Calculated properties

L12 Mn3Ge (Pm-3m) (-2% biaxial strain in the (001) plane) was studied in PET-OMat-S (machine-learned potential), where its mean atomic volume equals 12.0 Å3/atom.

Within SevenNet-l3i5 (machine-learned potential), Zr$_{2}$CSb (P6$_{3}$/mmc, hexagonal) is found to have a mean atomic volume of 18.3 Å3/atom.

TiSnPtS$_{6}$ (R3, rhombohedral) (under 6 GPa pressure) was studied in rVV10, where its mean atomic volume equals 18.9 Å3/atom.

VSb$_{2}$ (I4/mcm, tetragonal) (-2% (110) biaxial strain) was studied in HISS, where its mean atomic volume equals 18.7 Å3/atom. In experiments on unstrained VSb2 (I4/mcm), the volume is 20.18 Å³/atom (293 K, diffraction).

ordered Ba$_{2}$GeSe$_{0.5}$S$_{3.5}$ (P1, triclinic) was studied in HSE06, where its mean atomic volume equals 28.7 Å3/atom.

Within r²SCAN, TiRuAl2 (F-43m) (-1.2% biaxial strain in the (001) plane) is found to have a mean atomic volume of 14.2 Å3/atom.

Within PBEsol, ordered In$_{0.25}$Ga$_{0.5}$Al$_{0.25}$P (P$\bar{4}$2m, tetragonal) (-0.5% (001) biaxial strain) is found to have a mean atomic volume of 21.3 Å3/atom.

Within SOGGA, NaCdP (F$\bar{4}$3m, cubic) is found to have a mean atomic volume of 20.9 Å3/atom.

HgIn$_{4}$As$_{4}$S (R3m, rhombohedral) was studied in SevenNet-0+D3(BJ) (machine-learned potential), where its mean atomic volume equals 28.0 Å3/atom.

Within r²SCAN, Zr$_{5}$TiN$_{6}$ (P$\bar{6}$m2, hexagonal) is found to have a mean atomic volume of 11.6 Å3/atom.

ω-Zr (P6/mmm) was studied in SCAN+rVV10, where its mean atomic volume equals 22.8 Å3/atom. As measured, Zr (Im-3m) has a volume of 23.72 Å³/atom (diffraction).

Within PBEsol, TiGeO$_{4}$ (I$\bar{4}$m2, tetragonal) (-3.6% (110) biaxial strain) is found to have a mean atomic volume of 10.7 Å3/atom.

ZrS2 (R-3m) was studied in rev-vdW-DF2, where its mean atomic volume equals 23.1 Å3/atom.

ordered W$_{0.5}$Mo$_{0.5}$Ru$_{2}$Ag (Amm2, orthorhombic) was studied in PBEsol, where its mean atomic volume equals 14.5 Å3/atom.

Au$_{5}$Ag (Cmmm, orthorhombic) was studied in HSE06, where its mean atomic volume equals 17.6 Å3/atom.

Within r²SCAN, SrScAu$_{2}$Ga$_{2}$ (P$\bar{3}$m1, trigonal) is found to have a mean atomic volume of 21.6 Å3/atom.

Co$_{3}$Nb$_{2}$O$_{8}$ (P$\bar{1}$, triclinic) was studied in HSE06, where its mean atomic volume equals 11.1 Å3/atom.

Within vdW-DF2, RePd$_{8}$ (I4/mmm, tetragonal) is found to have a mean atomic volume of 16.7 Å3/atom.

Within HSE06, CoPtSi4 (R-3m) is found to have a mean atomic volume of 14.0 Å3/atom.

Within PET-OMat-S (machine-learned potential), TiV$_{3}$O$_{6}$ (R3, rhombohedral) is found to have a mean atomic volume of 10.8 Å3/atom.

Li$_{2}$PdCu$_{9}$ (P$\bar{3}$m1, trigonal) was studied in PET-OMat-S (machine-learned potential), where its mean atomic volume equals 12.2 Å3/atom.

gamma′-NbCo$_{3}$ was studied in r²SCAN, where its mean atomic volume equals 11.7 Å3/atom.

Within vdW-DF2, LiN$_{3}$ (C2/m, monoclinic) is found to have a mean atomic volume of 11.2 Å3/atom.

Sn2Si (P3m1) was studied in MS0, where its mean atomic volume equals 29.6 Å3/atom.